Simulation summary

According to r²SCAN+rVV10, Zr$_{2}$GaTe [Cmcm] has a volume-specific absorption cross-section σ$_{abs}$/V of a small sphere in H₂O (400–700 nm) of 14 μm²/μm³ and a volume-specific absorption cross-section σ$_{abs}$/V of a small sphere in H₂O (700–1350 nm) of 6.0 μm²/μm³.
At the DFT-r2SCAN level, Ca3RuGa3Ge2 [P-62m] shows a reflectance dip wavelength of 700 nm and a dip reflectance of 43 %.
In experiments on TiSb (P63/mmc), the volume is 22.91 Å³/atom (diffraction). According to DFT-r2SCAN, NiAs-type TiSb [P63/mmc] has a cell volume per atom of 22.0 Å³/atom.
According to r²SCAN+rVV10, ZnInAlTe3Se [P1] has an E_above_hull of 32 meV atom⁻¹, a cohesive energy of 3.20 eV per atom, a mass density of 5.26 g/cm³ and a SOC-corrected formation energy of -0.580 eV per atom.